Computed values

With HSE06, we obtain for KCaIrH6 (space group No. 216) a theoretical Eg of 4.59 eV.
Calculations on Tl2MnVI6 (space group No. 225) with HSE06 yield a theoretical minimum vertical gap between the valence and conduction bands of 2.49 eV.
With r²SCANh, we obtain for chalcopyrite CuGaS2 (space group I-42d) a mean atomic volume of 18.6 A^3/atom. As measured, it has a volume of 18.72 Å³/atom (diffraction).
Calculations on K2Ge3O7 (space group No. 136) with r²SCAN+rVV10 yield a total magnetic moment per atom of 0.00 μB per atom.
Calculations on yttrium triiodide (space group No. 148) with HSE06+D3 yield a theoretical minimum vertical gap between the valence and conduction bands of 3.82 eV, a calculated density of 4.91 g/cm3 and an energy relative to competing phases of -201 meV/atom. As measured, YI3 (R-3) has a density of 4.62 g/cm³ (trigonal).
Calculations on Mg2GaBi2 (space group No. 164) with PBEsol yield a ΔEf of -0.04 eV per atom.
With r²SCAN+rVV10, for the best-conducting or the mean polarisation, we obtain for Heusler LuNi2Sn (space group Fm-3m) (remark: above a zero of ε1 at 1.25 eV that is too damped to count) a lowest plasmon energy for the electric field along the most conductive direction or averaged over directions of 15.00 eV.
With r2SCAN, we obtain for ZrCu3Si2 (space group No. 129) an electron-phonon resistivity at 300 K along the direction of highest conductivity of 11.52 uOhm cm, an electrical resistivity anisotropy ratio (max/min) of 2.42, an electrical resistivity due to phonon scattering at 77 K, calculated with Ziman's formula and the r2SCAN functional of 1.57 uOhm cm, a r2SCAN phonon-limited TCR at 300 K of 0.39 % per K, a Drude momentum relaxation time at T = 300 K calculated with r²SCAN of 17.2 fs and a r2SCAN plasma frequency of 4.46 eV.
With r²SCAN+rVV10, we obtain for Ga2OSe2 (space group No. 164) a mean atomic volume of 22.2 A^3/atom.
With r2SCAN, we obtain for BaAu2Si2 (space group No. 139) a ΔEf of -0.43 eV per atom.
Calculations on CsSbSe2 (space group No. 166) with r2SCAN yield a calculated density of 5.20 g/cm3, an energy relative to competing phases of 88 meV/atom and a cohesive energy Ec of 2.83 eV per atom. As measured, CsSbSe2 (P21/c) has a density of 4.92 g/cm³ (direct density measurement).
Calculations on PrNi2Pt3 (space group No. 191) with r2SCAN yield a ΔEf of -0.67 eV per atom.